Simulation summary

[WC] L21 Ni₂ZnGe: density of states within about 0.4 eV of the Fermi energy = 0.531 states/eV per atom
[r2SCAN meta-GGA] Mn₃Sn [P6₃/mmc, #194]: net magnetic moment μ = 2.31 μB per atom
[DFT (PBEsol)] SnGeS₂Se₂ [C2, #5]: volume = 27.1 Å^3/atom
[PET-OMat-S (machine-learned potential)] Ga₂Al₂AsSb₃ [Cm, #8]: bulk modulus = 50 GPa
[HSE06@PBE] rhombohedral MoS₂, freestanding sheet, thickness of 2 layers: calculated electronic band gap = 1.76 eV
[HSE06 hybrid DFT] HfGeZrTiO₈ [Pm, #6], point defect N_O (next to 1 Hf and 2 Ti), 12.5% N substitution (remark: doubtful): calculated width of the largest electronic gap close to EF = 2.219 eV
[DFT (PBEsol)] RhCo [C2/m], (001) surface, 15.8 Å film: net magnetic moment μ = 1.15 μB per atom
[DFT (PBE)] MgZnGe₄O₁₀ [Amm2, #38]: bulk modulus = 163 GPa
[r2SCAN meta-GGA] YNiAl [P31m, #157], point defect Cu_Ni (9-fold site), 1 out of 9: average distance from the dopant site to its 9 nearest neighbors = 2.849 Å, relative change in volume per atom = 0.619 %
[DFT-LDA] Sc₂InN₃ (100) [C2/m, #12], thickness t = 9.5 Å: ionization energy = 4.47 eV
[SevenNet-0 (machine-learned potential)] ZrTiO4 [I41/a] (remark: doubtful: the cell and its end members may not have kept one structure): mixing enthalpy with respect to P42/nmc ZrO₂ and P42/nmc TiO₂ = -61.91 meV/atom
[PBEsol+D3] InGaSeS, freestanding sheet (remark: doubtful): E_vac − E_CBM = 4.33 eV
[DFT (PBEsol)] K₂Al₂ZrO₆ [R3̄m, #166] (remark: doubtful: it includes the strain energy of another functional's geometry): formation energy per atom = -2.59 eV per atom
[PBE0@PBE] MoSe2, P substituting for Se in a sheet, 7.14% P: E_vac − E_CBM = 4.74 eV
[DFT (PBEsol)] ordered In₀.₇₅Ga₀.₂₅S, freestanding sheet: calculated electronic band gap = 1.91 eV
[DFT (PBE)] YLuAl₂O₆ [R32, #155] (remark: doubtful: the cell and its end members may not have kept one structure): mixing enthalpy with respect to R3̄c YAlO₃ and R3̄c LuAlO₃ = 0.923 meV/atom
[r2SCAN meta-GGA] Ti₂Co₃Al₃ (112̄0) [R3m, #160], thickness t = 5.5 Å (remark: doubtful: it includes the strain energy of another functional's geometry): surface formation energy = 1.42 J m-2
[PBE+D3(BJ)] epsilon-InSe [P6̄m2, #187]: electron band mass = 0.07 m₀; vs experimental value: InSe (phase not stated): electron mass 0.143 m_e
[DFT (PBE)] LiPdGa₂ (110) [Fm3̄m, #225], thickness t = 8.8 Å: surface formation energy = 0.71 J m-2
[DFT (PBE)] GaAlO₃ [R3c, #161]: volume = 9.4 Å^3/atom
[DFT-LDA] RbPb₂PBr₂ [P6̄m2, #187], point defect Se_Br, 25% Se substitution (remark: doubtful): net magnetic moment of the simulation cell (spin only) = 0.002 Bohr magnetons, max. atomic spin moment ms = 0.000 Bohr magnetons
[GFN1-xTB (tight binding)] diamond-cubic Ge [Fd-3m], Si substituting for Ge, 1 in 32: density of states within about 0.4 eV of the Fermi energy = 0.059 states/eV per atom
[r2SCAN meta-GGA] GaBi, thin (110)-oriented layer, roughly 11 Å in thickness, outermost Bi sites occupied by P (remark: doubtful): density of states within about 0.2 eV of the Fermi energy = 0.079 states/eV per atom
[DFT (PBEsol)] InCu₃O₂ (0001) [R3̄m, #166], thickness t = 9.7 Å: E_vac − EF = 4.71 eV
[PET-MAD-S 1.6 (machine-learned potential)] IrPdSi₂ [Pmn2₁, #31]: formation energy per atom = -0.66 eV per atom
[r2SCAN meta-GGA] LaRhGe₃ (100) [I4mm, #107], thickness t = 4.5 Å: E_vac − EF = 4.29 eV
[DFT (PBEsol)] kesterite Cu₂ZnSnSe₄, point defect Mn_Cu (site 1 of 2), +2.4% (001) epitaxial strain, dopant fraction 1/8 (remark: doubtful: the moment doesn't fit the electron count, so bands are partly filled on this k-mesh): net magnetic moment of the simulation cell (spin only) = 4.444 Bohr magnetons, max. atomic spin moment ms = 3.953 Bohr magnetons
[r2SCAN meta-GGA] NaCl-type SnSe: a-axis length = 6.019 Å; vs experimental value: a = 6.023 Å (NaCl type)
[HSE06@PBE] W3MoS8 [P-6m2]: calculated width of the largest electronic gap close to EF = 1.344 eV, calculated gap between the highest occupied and lowest unoccupied levels = 1.344 eV; vs experimental value: Mo0.25W0.75S2 (alloy, P63/mmc): band gap 2.27 eV (1 layer, 300 K, scanning tunnelling spectroscopy)
[LDA (VWN)] rock-salt AgCl, point defect Hg_Ag, 25% Hg substitution: calculated gap between the highest occupied and lowest unoccupied levels = 0.000 eV
[DFT (PBE)] Li₃Mg₂ (110) [C2/m, #12], thickness t = 9.1 Å: surface formation energy = 0.66 J m-2
[DFT (PBE)] KAlMo2O8 [P-3m1], (10-10) surface, 9.7 Å film: E_vac − E_CBM = 5.75 eV